- NbI<sub>3</sub>Br (No. 8): r2SCAN+D4 calculated bandgap energy 0.9 eV
- SrBe<sub>3</sub>O<sub>4</sub> (No. 190): GW (G0W0@r2SCAN) calculated bandgap energy 6.8 eV
- CsMgCl<sub>3</sub> (No. 194): DD-RSH-CAM with spin-orbit coupling calculated bandgap energy 8.9 eV [experiment: band gap 8.5 eV]
- Li4NbS2Cl3 (P-6m2), start: r²SCAN: GW (G0W0@r2SCAN) calculated bandgap energy 1.7 eV
- KBiCdO4 (P21/m): r2SCAN+rVV10 calculated bandgap energy 1.2 eV
- KLaO<sub>2</sub> (No. 227): HSE06 calculated bandgap energy 4.8 eV
- Na<sub>2</sub>CrO<sub>3</sub> (No. 36): r2SCAN+U calculated bandgap energy 1.7 eV
- VTcF7 (Cmmm): r2SCAN+U calculated bandgap energy 1.4 eV